InGa2P3 (No. 156), +1% biaxial strain in the (0001) plane; DFT-PBEsol; mean atomic volume: 22 Å³ per atom
Ti2CN (No. 156); DFT-PBE; mean atomic volume: 10 Å³ per atom
WMo2C3 (P-6m2), at 3 GPa; DFT-PBEsol; mean atomic volume: 10 Å³ per atom
CdHgSe2 (P-4m2), at 1 GPa; SevenNet-0 (machine-learned potential); mean atomic volume: 30 Å³ per atom
Ge (No. 96); DFT-r2SCAN; mean atomic volume: 21 Å³ per atom [experiment: volume 20.45 Å³/atom (diffraction)]
Ca3SnI8 (No. 156); rev-vdW-DF2; mean atomic volume: 40 Å³ per atom
ZrNbN2 (P4/mmm), -4.5% biaxial strain in the (001) plane; PET-OMat-S (machine-learned potential); mean atomic volume: 11 Å³ per atom
YAgV3O8 (No. 156); PBE+U; mean atomic volume: 12 Å³ per atom
SnPbZrNbO6 (No. 44), -1.5% uniaxial strain along [100]; DFT-r2SCAN; mean atomic volume: 14 Å³ per atom
BiPb2TaO6 (No. 12); PET-OMat-S (machine-learned potential); mean atomic volume: 15 Å³ per atom
ordered MgS0.5Te0.5 (No. 8); DFT-r2SCAN; mean atomic volume: 28 Å³ per atom
Sr2PbSnO6 (No. 87); DFT (LDA); mean atomic volume: 14 Å³ per atom
ordered Mg0.5Cd0.5Se0.25Te0.75 (No. 42); DFT-PBE; mean atomic volume: 34 Å³ per atom
TaNbO5 (C2/m), -1.2% uniaxial strain along [010]; DFT-r2SCAN; mean atomic volume: 14 Å³ per atom
HfWCo2Si2 (No. 26); SevenNet-0 (machine-learned potential); mean atomic volume: 14 Å³ per atom
CaCu5 (No. 191); DFT-PBE; mean atomic volume: 15 Å³ per atom
Pt3NiAl4 (No. 146), -1.5% uniaxial strain along [11-20]; PET-OMat-S (machine-learned potential); mean atomic volume: 14 Å³ per atom
InGa2Sb2As (No. 44); DFT-r2SCAN; mean atomic volume: 29 Å³ per atom
Ge4SSeTe2 (C2/m); DFT-PBE; mean atomic volume: 24 Å³ per atom
4H-GeC (No. 186), -2% biaxial strain in the (0001) plane; MACE-MPA-0 (machine-learned potential); mean atomic volume: 12 Å³ per atom
ordered Ba0.5Sr0.5Si2 (No. 10), -0.75% biaxial strain in the (010) plane; DFT (LDA); mean atomic volume: 23 Å³ per atom
ThLa (No. 221); DFT-PBEsol; mean atomic volume: 32 Å³ per atom
Pb3Ti2SnO9 (No. 8), +1.5% biaxial strain in the (001) plane; MACE-MPA-0 (machine-learned potential); mean atomic volume: 15 Å³ per atom
VMoO5 (No. 38); DFT-PBE; mean atomic volume: 13 Å³ per atom [experiment: VMoO5 (P4/n): volume 13.30 Å³/atom (diffraction)]
Mg2Pb3Se5 (No. 139); PET-OMat-S (machine-learned potential); mean atomic volume: 27 Å³ per atom
ordered AlP0.75As0.25 (No. 160), +0.5% uniaxial strain along [11-20]; PET-OMAD-S+D3(BJ) (machine-learned potential); mean atomic volume: 21 Å³ per atom
Ga2AlN3 (No. 8); DFT-PBE; mean atomic volume: 11 Å³ per atom
Fe5Ni3 (No. 65), -1.2% biaxial strain in the (100) plane; DFT (LDA); mean atomic volume: 10 Å³ per atom
Li5PS4Cl2 (No. 38), -1% biaxial strain in the (001) plane; DFT-PBE; mean atomic volume: 19 Å³ per atom
ReO3-type WO3, -2.4% uniaxial strain along [111]; DFT-PBEsol; mean atomic volume: 14 Å³ per atom [experiment: unstrained WO3 (P21/c): volume 13.22 Å³/atom (diffraction)]
P (No. 64), +0.5% biaxial strain in the (010) plane; PBE+D3(BJ); mean atomic volume: 18 Å³ per atom [experiment: unstrained P (Cmce): volume 19.03 Å³/atom (293 K, diffraction)]
YScSi2O7 (No. 5), +3% biaxial strain in the (010) plane; DFT-PBEsol; mean atomic volume: 12 Å³ per atom